Formula; Symmetry; Case; Method; Remark; Result; experiment
CsNiCl3; P63/mmc; +1.2% uniaxial strain along [0001]; vdW-DF-cx; -; "largest spin moment on one atom 1.425 μB; energy relative to the unstrained cell 0.703 meV/atom; uniaxial stress, positive in tension 0.680 GPa"; unstrained CsNiCl3 (P63/mmc): ordered moment = 0.9 μB (for Ni, neutron diffraction)
Cr2IrSr3O9; C2/c, #15; -; PBE+U; -; largest spin moment on one atom 2.770 μB; -
CuH4NiO4; P-1, #2; -; LDA; -; largest spin moment on one atom 1.542 μB; -
Mn5Li4Sb3O16; Cm, #8; -; PBE+U; -; largest spin moment on one atom 4.610 μB; -
La2Cr2O7; Cc; -; r2SCAN; -; largest spin moment on one atom 2.200 μB; -
YGdN2; P-6m2, #187; 10 GPa; PBEsol; -; largest spin moment on one atom 6.752 μB; -
VFePt2O6; C2/c, #15; -; PBE+U; -; largest spin moment on one atom 4.210 μB; -
MnTiCa2O6; P4/mmm, #123; -; r2SCAN+rVV10; not the ground state; largest spin moment on one atom 2.655 μB; -
FePb2TeO6; Fm-3m, #225; -; WC; -; largest spin moment on one atom 3.508 μB; -
Zr6Pd6NiSi16; Fm-3m; -; PBE; -; largest spin moment on one atom 0.000 μB; -
vanadium monoselenide; Cmcm, #63; [010], [001] shear strain component = +2.25%; optB86b-vdW+U; -; largest spin moment on one atom 2.608 μB; -
Ni4MgO8; R-3m, #166; -; PBEsol; -; largest spin moment on one atom 1.506 μB; -